DFT results

crystal & space group & case & experiment & functional & remark & result \\
\hline
Mn2AlO4 & Imma & +1.5% biaxial strain in the (001) plane, other dimensions held & - & PBE & - & net magnetic moment μ 0.00 Bohr magnetons per atom \\
CsTlNb$_{2}$O$_{7}$ & P4/mmm & under 4 GPa pressure & - & PET-OMAD-S (machine-learned potential) & - & V/N 14.7 Å³/atom \\
LuOCl & P4/nmm & - & - & LDA & - & lowest ω$_{opt}$(Γ) (< 0 if imaginary) 93.28 cm⁻¹; average high-frequency dielectric constant 4.683; isotropically averaged refractive index n(λ → ∞) 2.164; birefringence Δn (n$_{e}$ − n$_{o}$) -0.057 \\
copper aluminum ditelluride (CuAlTe$_{2}$) & P3m1 & -3% (0001) biaxial strain & - & LAK & - & V/N 27.7 Å³/atom \\
Al$_{3}$V$_{3}$N$_{8}$ & Pm & - & - & PBEsol & - & ΔH$_{f}$ -0.88 eV per atom \\
MgZnO2 & P3m1 & +2% biaxial strain in the (0001) plane & - & rigid-ion Morse (force field) & - & V/N 11.9 Å³/atom \\
Sc$_{3}$GaAl$_{2}$N$_{6}$ & Amm2 & +2.4% (100) biaxial strain & - & LAK & - & calculated minimum vertical band gap 2.145 eV \\
Ag2Cu2Al & Immm & +1.2% biaxial strain in the (100) plane & - & PBE & - & electronic density of states near the Fermi level (within about 0.2 eV) 0.279 states/eV per atom; strain-induced change in total energy 1.682 meV per atom; avg. in-plane stress (+ = tension) 1.557 GPa \\
Be$_{2}$GaN$_{2}$Cl & P$\bar{6}$m2 & constrained to the Be$_{2}$LuN$_{2}$Cl lattice & - & PBEsol & - & effective mass of electrons 0.23 m_e \\
Fe$_{3}$Pt$_{3}$PdNi$_{5}$ & Pm & under uniaxial strain of +1% in the [100] direction & - & PBE & - & electronic density of states near the Fermi level (within about 0.4 eV) 0.940 states/eV per atom; spin polarisation near the Fermi level -54.26 %; highest spin moment of any atom 3.086 Bohr magnetons; strain-induced change in total energy 0.810 meV per atom; uniaxial stress σ (positive in tension) 2.113 GPa \\
In$_{3}$AlN$_{3}$Sb & Pmm2 & [100], [001] shear strain component = +1.2% & - & PBEsol & - & electronic density of states near the Fermi level (within about 0.2 eV) 0.160 states/eV per atom; strain-induced change in total energy 0.381 meV per atom; shear stress τ 0.565 GPa \\
copper diphosphide (CuP$_{2}$) & P2$_{1}$/c & under uniaxial strain of +0.8% in the [010] direction & unstrained CuP2 (P21/c): band gap 1.55 eV (optical absorption edge at room temperature) & HSE06+D3(BJ) & - & calculated energy band gap 1.47 eV \\
CdI₄Pb & P2/m & - & - & rev-vdW-DF2 & - & V/N 39.2 Å³/atom \\
beta-silicon nitride & P6$_{3}$/m & - & volume 10.39 Å³/atom (150 K, diffraction) & GFN1-xTB (tight binding) & - & V/N 11.3 Å³/atom \\
LiSrTiH$_{6}$ & F$\bar{4}$3m & under uniaxial strain of -3% in the [111] direction & - & AM05 & - & calculated energy band gap 0.00 eV \\
ordered LiTa$_{0.5}$Nb$_{0.5}$S$_{3}$ & P4/m & - & - & PBEsol & - & ΔH$_{f}$ -0.91 eV per atom \\
Mg$_{2}$LaTe$_{3}$F & P$\bar{6}$m2 & - & - & r2SCAN & - & effective mass of electrons 0.45 m_e \\
carbon (C) & - & nanosheet, biaxially strained in plane by -2.4% & - & PBEsol & - & lowest ω$_{opt}$(Γ) (< 0 if imaginary) 865.1 cm⁻¹ \\
ordered Si$_{0.25}$Ge$_{0.75}$ & P$\bar{4}$m2 & - & - & PBEsol & without LO-TO splitting & highest phonon wavenumber at q = 0 (without LO–TO splitting) 395 cm⁻¹ \\
ordered TiGa$_{0.5}$Al$_{0.5}$ & Cmmm & under uniaxial strain of +1.5% in the [010] direction & - & PET-OMat-S (machine-learned potential) & - & V/N 16.0 Å³/atom \\
Ag$_{6}$ZnSi & Pmm2 & +0.75% (001) biaxial strain & - & PBE & - & longest Zn bond length in the first coordination shell 3.004 Å; strain component in the direction normal to (001) -0.719 % \\
Re2 S3 Te1 & Imm2 & - & - & LDA & doubtful: it includes the strain energy of another functional's geometry & ΔH$_{f}$ -0.44 eV per atom \\
RbInClBr & P4mm & - & - & PBEsol & - & effective mass of electrons 0.32 m_e \\
W$_{3}$VS$_{8}$ & Pmm2 & under uniaxial strain of -1.6% in the [100] direction & - & GFN1-xTB (tight binding) & - & electronic density of states near the Fermi level (within about 0.4 eV) 0.369 states/eV per atom; strain-induced change in total energy 2.241 meV per atom; uniaxial stress σ (positive in tension) -2.889 GPa \\
MnPb3Se2Te2 & Pm & - & - & PBEsol & not the ground state & V/N 30.1 Å³/atom \\
CuAu-ordered GaAlN2 & P-4m2 & +1.5% uniaxial strain along [001] & - & PBE & - & calculated energy band gap 2.59 eV \\
ordered Ge$_{0.5}$SiSn$_{0.5}$C & Imm2 & under uniaxial strain of -0.5% in the [010] direction & - & PBEsol & - & longest Ge bond length in the first coordination shell 2.442 Å; average lateral strain 0.103 % \\
ordered CaW$_{0.5}$Mo$_{0.5}$O$_{4}$ & C2 & under uniaxial strain of -3.6% in the [010] direction & - & PBE & - & longest W bond length in the first coordination shell 1.895 Å; average lateral strain 1.015 % \\
Ga3O4 & Fd-3m & - & - & PBE & - & lattice constant a 8.612 Å; calculated density 5.681 g cm⁻³; average nearest-neighbour interatomic distance 2.051 Å \\
TiVC2 & P4/mmm & - & - & SevenNet-l3i5 (machine-learned potential) & - & energy relative to the R$\bar{3}$m ordering 48.25 meV per atom \\
Ti$_{2}$N$_{2}$O & Cmc2$_{1}$ & - & - & PBE & doubtful & ΔH$_{f}$ -1.80 eV per atom \\
Fe$_{4}$Hf$_{4}$Ge$_{7}$ & I4/mmm & - & - & PBE & - & V/N 15.3 Å³/atom \\